DFT results

Within PET-OMat-S (machine-learned potential), NbTaCSi (#160) is found to have an atomic volume of 14 Å³/atom.
Ru2CTe (#31) (under biaxial strain of +1.6% in the (001) plane) was studied in PBE, where its atomic volume equals 16 Å³/atom.
Within PBEsol, MoRu (#187) is found to have an atomic volume of 14 Å³/atom.
Within SevenNet-l3i5 (machine-learned potential), Cr2CN (P-6m2) (-1.5% uniaxial strain along [0001]) is found to have an atomic volume of 8 Å³/atom.
TiSi2O6 (#15) was studied in PBE, where its atomic volume equals 12 Å³/atom.
Al2BAs3 (#156) was studied in CHGNet 0.3.0 (machine-learned potential), where its atomic volume equals 20 Å³/atom.
Al2B2N3As (#25) was studied in rev-vdW-DF2, where its atomic volume equals 13 Å³/atom.
Within rigid-ion Morse (force field), ordered Ba0.5Sr0.5TiO3 (#8) (uniaxially strained by -0.5% along [010]) (remark: doubtful) is found to have an atomic volume of 12 Å³/atom.
Within MACE-MPA-0 (machine-learned potential), Rb2PtC2 (#164) is found to have an atomic volume of 26 Å³/atom. Measurements on Rb2PtC2 (P-3m1) find a volume of 26.08 Å³/atom (diffraction).
Within PBEsol, Fe2PtNi5 (#47) (under biaxial strain of -3.6% in the (100) plane) is found to have an atomic volume of 11 Å³/atom.
Within PBE+D3(BJ), WVS4 (P-6m2) (+1.5% biaxial strain in the (10-10) plane) is found to have an atomic volume of 17 Å³/atom.
Within PBEsol, Sn3Sb2 (#224) (under biaxial strain of -1% in the (001) plane) is found to have an atomic volume of 35 Å³/atom.
Within PET-OMat-S (machine-learned potential), SbFeO3 (R3c) (-0.5% biaxial strain in the (0001) plane) is found to have an atomic volume of 14 Å³/atom.
Within r²SCAN, ordered W0.75Mo0.25Ge0.25Si1.75 (#8) is found to have an atomic volume of 14 Å³/atom.
Within PBE, LaRuSi (#129) is found to have an atomic volume of 22 Å³/atom. In the lab, it shows a volume of 20.92 Å³/atom (diffraction).
Na2HCl (R-3m) (-0.8% biaxial strain in the (0001) plane) was studied in MACE-MPA-0 (machine-learned potential), where its atomic volume equals 18 Å³/atom.